Computed values

Task: estimate the PBE result for BaLaAl in Cmcm.
Answer: volume 40.4 Å³ per atom

Task: estimate the r2SCAN result for PdGa2 in Fm-3m.
Answer: volume 17.3 Å³ per atom

When SrCu2Ga (R-3m) is measured, the volume is 20.96 Å³/atom (diffraction).
Task: estimate the PBE result for SrCu2Ga in R-3m.
Answer: volume 21.3 Å³ per atom

Task: estimate the r2SCAN result for NpAl4 in Imma.
Answer: volume 19.0 Å³ per atom

Task: estimate the r2SCAN result for BaPd2As2 in I4/mmm.
Answer: volume 21.2 Å³ per atom

Q: What does r2SCAN+rVV10 give for potassium trichlorogermanate (KGeCl3) in Pna2_1?
A: The volume is 28.5 Å³ per atom.

Q: What does r2SCAN give for Pt2Ga2Sn in P6_3/mmc?
A: The volume is 18.5 Å³ per atom.

Q: What does r2SCAN give for YAgS2 in P1?
A: The volume is 22.1 Å³ per atom.

Q: What does r2SCAN give for SmIrSb in Pnma?
A: The volume is 21.9 Å³ per atom.

Task: estimate the r2SCAN result for CsLi4GaO4 in C2.
Answer: volume 11.9 Å³ per atom

Q: What does r2SCAN+rVV10 give for Hf2AsTe2 in R3m?
A: The volume is 26.4 Å³ per atom.

Task: estimate the r2SCAN+rVV10 result for Ba2ThC6 in P21/c.
Answer: volume 19.8 Å³ per atom